Q: What does HSE06 give for cubic BaSnO3 [Pm-3m]?
A: The isotropic shear modulus μ (Hill approximation) is 102.2 GPa, the VRH Young's modulus is 252.8 GPa, the polycrystalline Poisson's ratio ν (Hill average) is 0.236, the longitudinal wave velocity of the polycrystalline aggregate is 6.408 km/s, the shear sound speed (polycrystalline) is 3.765 km/s and the elastic Debye temperature θ_D is 515.5 K.
In the lab, BaSnO3 (Pm-3m) shows a shear modulus of 99.9 GPa (cubic, ceramic, 298 K, about 95% dense), a Young's modulus of 244 GPa (powder, ultrasonic pulse-echo), a Poisson's ratio of 0.22 (cubic, ceramic, 298 K, about 95% dense, derived from measured E and G), a longitudinal speed of sound of 6373 m/s (ceramic, 95% dense, ultrasonic pulse-echo), a transverse speed of sound of 3.82 km/s (polycrystal, 95% dense, 295 K, ultrasonic pulse-echo) and a Debye temperature of 497 K (cubic, single crystal, calorimetric, undoped, flux-grown, specific heat).